Computed values

Within HSE06, FrInO2 in #122 (+1% uniaxial strain along [100]) is found to have a calculated band gap of 3.06 eV.
Within HSE12s, hcp Pb in P63/mmc (started as hcp) is found to have a calculated band gap of 0.00 eV. Experiment gives Pb (Fm-3m) a band gap of 0 eV (a metal, no gap).
oxygen (O) in #63 was studied in DD-r²SCANH, where its calculated band gap equals 2.35 eV.
Within HSE06, CsScS2 in #166 is found to have a calculated band gap of 2.63 eV.
W2MoS6 in #8 was studied in HSE06+D3(BJ), where its calculated band gap equals 1.29 eV.
SnGe5S2Te4 in #8 (-2% uniaxial strain along [100]) was studied in r²SCAN (remark: doubtful: the cells may differ in a second way, such as a distortion that only some of them made, so their differences needn't come from the stated change), where its calculated band gap equals 0.32 eV.
FeIr2Rh2 in Cm was studied in HISS (remark: not the ground state), where its calculated band gap equals 0.00 eV.
Within HSE06, ordered BaPdTe0.75Se0.25 in #44 (+2% biaxial strain in the (010) plane) is found to have a calculated band gap of 0.56 eV.
ordered SrS0.2Se0.8 in #139 (at 2 GPa) was studied in HSE06, where its calculated band gap equals 3.03 eV.
Within HSE06, Ca2Hf3O8 in #12 is found to have a calculated band gap of 5.82 eV.
Y2NiAuC in P4/mmm was studied in r²SCAN, where its calculated band gap equals 0.00 eV.
Rb2NaInF6 in #87 was studied in r²SCAN (remark: doubtful), where its calculated band gap equals 6.46 eV.
Within PBEsol, ScTiAg4Al2 in #123 is found to have a calculated band gap of 0.00 eV.
Within TM, γ-tritin tetranitride is found to have a calculated band gap of 0.59 eV. Experimentally, it has a band gap of 1.55 eV (γ, spinel).
GaPSiSe in #156 was studied in r²SCAN+rVV10, where its calculated band gap equals 0.89 eV.
Within HSE06, In2Ga4As3Sb3 in #156 is found to have a calculated band gap of 0.18 eV.
Within HSE12+SOC, TiTaNi in #69 is found to have a calculated band gap of 0.00 eV.
SnTi2S5Se in Cm was studied in TASK, where its calculated band gap equals 0.72 eV.
PbSi3CGe3 in #25 (+3.6% biaxial strain in the (100) plane) was studied in r²SCAN, where its calculated band gap equals 0.00 eV.
tellurium disulfide (TeS2) in #166 (+3.6% uniaxial strain along [11-20], other dimensions held) was studied in HSE06+D3, where its calculated band gap equals 0.47 eV.
Within r²SCAN, PdP2 in C2/c (on the lattice of PdAs2) is found to have a calculated band gap of 0.52 eV. Experiment gives unstrained PdP2 (C2/c) a band gap of 0.65 eV.
HfFe5 in F-43m (at 7.5 GPa) was studied in r²SCAN+SOC, where its calculated band gap equals 0.00 eV.
Zn2Si in #225 was studied in r²SCAN+D4, where its calculated band gap equals 0.00 eV.
Within HSE06, Be3Zn3S4Te2 in #156 is found to have a calculated band gap of 2.35 eV.
LiSrP in P63/mmc (on the lattice of LiBaP) was studied in HSE06, where its calculated band gap equals 1.64 eV.
LuO2 in #12 was studied in mTASK, where its calculated band gap equals 5.35 eV.
plumbous oxide (PbO) in #44 (+1.6% biaxial strain in the (001) plane, other dimensions held) was studied in TPSS, where its calculated band gap equals 1.20 eV. In experiments on unstrained PbO (tetragonal, P4/nmm), the band gap is 1.9 eV (indirect).
Within HSE12, Zr8LiPdAg2 in I4/mmm (+1.5% shear strain between [100] and [001]) is found to have a calculated band gap of 0.00 eV.
Within HSE06, AuInS2 in #122 (on the lattice of AgInS2) is found to have a calculated band gap of 0.34 eV.
Within HISS, YNi2Zn4 in #139 is found to have a calculated band gap of 0.00 eV.
Within HISS+SOC, Ti2IrCu5 in #21 is found to have a calculated band gap of 0.00 eV.
Within HSE06, Ba2LaTaO6 in #12 (-1% biaxial strain in the (001) plane) is found to have a calculated band gap of 5.08 eV.